Compound, Space group, Case, Functional, Remark, Result, experiment
rhombohedral Ba₂Si₃C, #155, -, PBE, -, lattice parameter along the a axis 8.859 Å; c 13.82 Å; ρ 3.934 g/cm3; average nearest-neighbor distance ⟨d_NN⟩ 2.377 Å, -
cubic PbZr₃O₄F₆, #225, ε_biax = +0.75% in the (001) plane, PBEsol, -, calculated minimum direct band gap 3.446 eV, -
orthorhombic MnFe₂Pd₄Pt₅, #25, -, TPSS, doubtful: it includes the strain energy of another functional's geometry, ΔE_f -0.21 eV per atom, -
tetragonal LaGaAs, #119, -, PBEsol, -, density of states within about 0.2 eV of the Fermi energy 0.298 states/eV per atom, -
orthorhombic Hf₂NbTa₂C₅, #44, -, PBE, -, lattice parameter along the a axis 3.211 Å; b 4.543 Å; c 16.05 Å; ρ 12.36 g/cm3; average nearest-neighbor distance ⟨d_NN⟩ 2.251 Å; shortest C–neighbor distance in the first coordination shell 2.234 Å, -
trigonal Ga₂AlN₃, #164, pressurized to 8 GPa, PBEsol, -, calculated minimum direct band gap 2.814 eV, "Ga2AlN3 (alloy, P63mc): band gap 4.09 eV (film, photoluminescence peak)"
trigonal Ga₂PSb, #156, -, r2SCAN, -, density of states within about 0.2 eV of the Fermi energy 0.023 states/eV per atom, -
monoclinic Pb₃ZnO₄, #8, -, HSE06@PBE, -, calculated minimum direct band gap 1.587 eV, -
monoclinic MgZnO₂, #8, -, WC, -, calculated minimum direct band gap 1.782 eV, "MgZnO2 (alloy, P63mc): band gap 4.5 eV (film)"
tetragonal Ni₂AuSn, #131, -, MACE-MPA-0 (machine-learned potential), -, V/N 14.9 Å³ per atom, -
tetragonal Zn₄GeSiO₈, #82, -, rigid-ion Morse (force field), without LO-TO splitting, highest Γ-point phonon frequency 897 1/cm, -
hexagonal Ti₃Al₃C₅, #194, ε_biax = +2% in the (0001) plane, PET-OMat-S (machine-learned potential), -, energy relative to the unstrained structure 12.37 meV per atom; mean in-plane normal stress in the tension-positive convention 9.013 GPa, -